## La₆C₂SnSb (space group No. 225)
r2SCAN results
theoretical density: 6.467 g/cm3
mean nearest-neighbour distance: 2.818 Å
unit-cell edge length a: 10.41 Å
mean bond length between the Sn site and its 12 nearest neighbours: 3.680 Å

## In₆S₇ (space group No. 11), under uniaxial strain of +1.6% in the [010] direction
HSE06 results
theoretical bandgap: 0.82 eV
experiment: unstrained In6S7 (P21/m): band gap 0.93 eV (optical band-edge spectroscopy)

## Ga₄SiC₄ (space group No. 186), -0.75% isotropic strain within the (0001) plane
r2SCAN results
theoretical minimum direct energy gap: 2.073 eV

## MgCoPI (space group No. 25)
MACE-MPA-0 (machine-learned potential) results
remark: without LO-TO splitting
highest phonon wavenumber at q = 0 (without LO–TO splitting): 321 1/cm

## cyclododecasulfur (S), -3% isotropic strain within the (001) plane
HSE06+D3(BJ) results
theoretical minimum direct energy gap: 3.236 eV

## InCrBF₆ (space group No. 1), magnetic ordering: UUD
LDA+U results
maximum spin magnetic moment on a single atom: 3.779 Bohr magnetons
relative energy (ferromagnetic start = 0): 0.059 meV per Cr atom

## YCu₂Si (space group No. 63)
PBEsol results
density of electronic states g(E) within roughly 0.2 eV on either side of the Fermi level: 0.498 states/eV per atom

## MoTiSe₂Te₂ (space group No. 156), at a pressure of 1.5 GPa
LDA results
density of electronic states g(E) within roughly 0.2 eV on either side of the Fermi level: 0.446 states/eV per atom